SCAN predicts that SnGe (R-3m) has a density of states within about 0.4 eV of the Fermi energy of 0.072 states/eV per atom. PET-OMat-S (machine-learned potential) predicts that a (110)-oriented surface of tetrataenite (NiFe) (8.8 Å film) has a surface energy of 2.48 J/m^2. PBEsol predicts that a (100)-oriented surface of V2RuCoGe2 (Pmn21) (9.4 Å film) has a density of states within about 0.2 eV of the Fermi energy of 1.049 states/eV per atom. PBE+D3(BJ) gives a (11-20)-oriented surface of SrBiSbO6 (P312) (5.4 Å film) an electron affinity χ of 5.11 eV. GFN1-xTB (tight binding) gives zincblende AlP a longitudinal sound velocity vl (polycrystalline) of 6.976 km/s, a transverse sound velocity vt of the polycrystalline aggregate of 3.964 km/s and a θD from the mean sound velocity of 471.9 K. In the lab, AlP (F-43m) shows a Debye temperature of 687 K (300 K). PBEsol gives a (001)-oriented surface of rocksalt ScP (10.6 Å film) a calculated VBM–CBM gap of 0.00 eV. As measured, bulk ScP (Fm-3m) has a band gap of 1.1 eV. HSE03 predicts that a neutral O-site vacancy (VO) (next to 3 Al and 1 Cu) in Cu2GaAlO4 (C2/m) (under +2.4% of biaxial strain in the (10-10) plane, 32-atom cell) has a calculated widest gap in the density of states around EF of 1.893 eV and a calculated energy gap between occupied and unoccupied states of 1.893 eV. Measurements on undoped CuAl0.5Ga0.5O2 (alloy, R-3m) find a band gap of 2.84 eV (optical absorption). PBEsol gives a (11-20)-oriented surface of Hf5Zr (P-6m2) (9.5 Å film) a workfunction of 3.23 eV.